Simulation summary

Compound, Symmetry, Case, experiment, Method, Volume [Å³ per atom]
Zr3V3C2N4, P3m1, -, -, hybrid DFT (HSE06), 10.3
cubic Ca3GeO5, P-43m, -, -, DFT (PBEsol), 14.2
cubic TaC, -, -, volume = 11.04 Å³/atom (diffraction), DFT (PBEsol), 10.9
ZrInSn, Cmcm, -, -, DFT (r2SCAN), 22.7
PtNiAl2, I-4m2, -, -, DFT (PBEsol), 13.1
tetragonal Cu2RhMg, P4/mmm, -, -, DFT (r2SCAN), 13.2
hexagonal Si5C, P-6m2, -, -, GFN1-xTB (tight binding), 18.3
cubic NiSi2, Fm-3m, "biaxial ε_∥ = +1.5%, (110) plane", unstrained NiSi2 (Fm-3m): volume = 13.17 Å³/atom (diffraction), optPBE-vdW, 13.9